Crystal & Space group & System & Functional & Remark & Result & experiment \\
\hline
hexagonal lithium peroxide & P6_3/mmc, No. 194 & +1.5% biaxial strain in the (0001) plane, other dimensions held & LDA & doubtful & hole effective mass (harmonic mean over directions) 2.524 m_e & - \\
GaAl3Sb4 & P-43m, No. 215 & -1% biaxial strain in the (001) plane & GGA-PBEsol & - & strain energy per atom 1.524 meV per atom; mean in-plane normal stress in the tension-positive convention -0.851 GPa & - \\
Ta3SbO10 & P4mm & - & GGA-PBEsol & - & unit-cell edge length a 5.276 Å; c-axis lattice parameter 9.420 Å; mass density 5.222 g/cm^3; mean nearest-neighbour (NN) spacing 1.904 Å; shortest O–neighbor distance in the first coordination shell 1.866 Å; longest O–neighbour distance in the first coordination sphere 1.934 Å & - \\
FeMnBa2O6 & P4/mmm, No. 123 & - & LDA & doubtful: it includes the strain energy of another functional's geometry & formation enthalpy -2.53 eV per atom & - \\
cubic barium disilicide & P4_132, No. 213 & - & GGA-PBEsol & - & mean atomic volume 24.6 Å³/atom & BaSi2 (P-3m1): volume 25.20 Å³/atom (diffraction) \\
Pd3IrSi4 & Pm, No. 6 & - & PET-OMat-S (machine-learned potential) & - & mean atomic volume 14.9 Å³/atom & - \\
Al2SeS & R3m, No. 160 & - & GW (G0W0@PBE) & - & calculated band gap Eg 2.19 eV & - \\
H12CuSnN2O6 & P-1 & +3% biaxial strain in the (100) plane & rev-vdW-DF2 & - & largest single-site spin moment (m_max) 0.571 μB; strain energy per atom 2.645 meV per atom; mean in-plane normal stress in the tension-positive convention 2.172 GPa & - \\